MgAs2O6 in P-31m, trigonal by PBEsol+D3 → atomic volume 10.2 Å³ per atom
Y2MnS4 in Fd-3m, cubic, under uniaxial strain of +2% in the [001] direction by DFT (PBEsol) → σ (uniaxial, tension positive) 1.148 GPa
In4Sn3 in R-3m by PET-OMat-S (machine-learned potential) (remark: doubtful: it relaxed to a cell whose proportions differ from the given one's by over 8%; without LO-TO splitting) → ω_max(Γ) 130 cm⁻¹
nickel carbodiimide in P63/mmc, hexagonal, in the PbCN2 lattice by PBEsol+DMFT → long-time d-shell moment in the paramagnet (maximum over sites) 0.809 μ_B, maximum short-time (τ = 0) d-shell moment 1.048 μ_B, quasiparticle mass enhancement 1/Z 1.739
FeCo2PtN in P4/mmm, tetragonal, external pressure of 12 GPa by HSE06 hybrid DFT → density of electronic states g(E) within roughly 0.2 eV on either side of the Fermi level 0.223 states/eV per atom, spin polarization near EF -54.90 %, largest single-site spin moment (m_max) 3.202 μ_B
PbCuPt2O6 in Cmmm, orthorhombic by MACE-MPA-0 (machine-learned potential) → atomic volume 12.7 Å³ per atom
MnC2N2S2 in C2/m, monoclinic, uud spin arrangement by LDA+U → magnetic moment 0.24 μB per atom
PdPb3P4 in I-42m, tetragonal by DFT (PBEsol) → E_f 0.12 eV per atom
RbPtO6I in P312, trigonal by MACE-MPA-0 (machine-learned potential) → atomic volume 17.3 Å³ per atom
Cr3SnO8 in P2, monoclinic by PET-OMat-S (machine-learned potential) → bulk elastic modulus 175 GPa
Rb2SiH5F in I4mm, tetragonal by DFT (PBEsol) → G_VRH 9.95 GPa, Hill Young's modulus EH 25.42 GPa, elastic constant C11 36.30 GPa, elastic constant C12 12.73 GPa, elastic constant C13 11.69 GPa
C10H14O4Pt in P-1 by r2SCAN+rVV10+SOC → average electron effective mass 2.49 mₑ
RbKNaSb in P63mc, hexagonal by SOGGA → θD from the mean sound velocity 173.3 K
Pb2Ti4O9F2 in C2/m, monoclinic, (010) in-plane biaxial strain of -1% by r2SCAN meta-GGA → orientationally averaged effective hole mass (harmonic average) 1.826 mₑ, energy relative to the unstrained structure 1.819 meV per atom, half-trace of the in-plane stress tensor (compression negative) -1.996 GPa
NiAs-type NbS in P63/mmc, +1.5% uniaxial strain along [1-100] by DFT-LDA → density of electronic states g(E) within roughly 0.2 eV on either side of the Fermi level 0.681 states/eV per atom, Fermi-surface average of vF 5.072 10⁵ m/s
PbGe4SiN8 in I-4, -0.8% uniaxial strain along [001] by PET-OMat-S (machine-learned potential) → atomic volume 12.3 Å³ per atom
Mg2NaAlSe4 in I-42m, tetragonal by HSE06 hybrid DFT → E_f -1.29 eV per atom
RhCo3Ni2Ga6 in I4/mmm, tetragonal, (110) in-plane biaxial strain of +3% by DFT (PBEsol) → atomic volume 12.2 Å³ per atom
C14H8S2 in P21/c, monoclinic by r2SCAN+rVV10 → computed band-gap energy 2.87 eV; vs experimental value: optical gap 3.25 eV (powder, absorption edge in diffuse reflectance)
Ti3HfNb2GeSi2 in Amm2, orthorhombic by HSE03 → density of electronic states g(E) within roughly 0.2 eV on either side of the Fermi level 0.278 states/eV per atom
Ca7Bi3O2 in I4/mmm, tetragonal, in the Sr7Bi3O2 lattice by MACE-MPA-0 (machine-learned potential) → G_VRH 15.87 GPa, Hill Young's modulus EH 38.52 GPa, elastic constant C11 40.80 GPa, elastic constant C12 18.29 GPa, elastic constant C13 11.52 GPa, elastic constant C33 38.40 GPa
C4H4N8O2 in P21/c, monoclinic, external pressure of 4.5 GPa by r2SCAN+D3(BJ) (remark: without LO-TO splitting) → ω_max(Γ) 3355 cm⁻¹
Li2MnSiSe4 in I-4, tetragonal by DFT (PBEsol) → magnetic moment 0.00 μB per atom
MoIr3 in I4/mmm, tetragonal by DFT-LDA → density of electronic states g(E) within roughly 0.2 eV on either side of the Fermi level 0.881 states/eV per atom, Fermi-surface average of vF 4.602 10⁵ m/s
Sc2Au2Cd3 in R-3m, -2.4% biaxial strain in the (0001) plane by AM05 → density of electronic states g(E) within roughly 0.2 eV on either side of the Fermi level 0.494 states/eV per atom
Co2Cu4Al9 in P-3m1, trigonal by MS-PBEl → density of electronic states g(E) within roughly 0.4 eV on either side of the Fermi level 0.234 states/eV per atom
In5NAs2Sb2 in R3m, rhombohedral by r2SCAN meta-GGA → atomic volume 28.3 Å³ per atom
VNi in Amm2 by MEAM (force field) → lowest optical-branch frequency at the BZ center (negative for an imaginary mode) -93.28 cm⁻¹
Sc2Co3Al in P63/mmc, hexagonal by r2SCAN meta-GGA (remark: doubtful: a missing or small moment may come from starting with too little spin, or none) → D_calc 5.851 g/cm3, mean nearest-neighbor separation 2.520 Å, length of lattice vector a 5.046 Å, c 7.559 Å, ⟨dNN⟩ (Al site, 6-fold coordination) 2.428 Å
Ni6BBi2 in Fm-3m, cubic by HSE12s → density of electronic states g(E) within roughly 0.2 eV on either side of the Fermi level 0.381 states/eV per atom
RbLiIrCl6 in P312, trigonal by MACE-MPA-0 (machine-learned potential) → E_f -1.24 eV per atom
EuAgTeF in P4/nmm, tetragonal, under uniaxial strain of -3% in the [110] direction by DFT (PBEsol) → atomic volume 20.9 Å³ per atom